Hf3S4Se2 (C2/m), sheet, 2 layers by HSE06@PBE → theoretical energy band gap 1.6 eV
GaSe (P-6m2), two-dimensional crystal, 2 layers thick by DFT (LDA) → theoretical energy band gap 1.3 eV [lab value: GaSe (P-6m2): optical gap = 2.4 eV (film, 2 layers, photoluminescence)]
face-centered cubic Ag, substitutional tin (SnAg), 1/27 substitution by MACE-MPA-0 (machine-learned potential) → substitution energy E$_{sub}$ -0.1 eV
CdTeMoO$_6$ (P-42$_1$m), two-dimensional crystal, 2 layers thick by DFT (PBE) → electron affinity χ 5.2 eV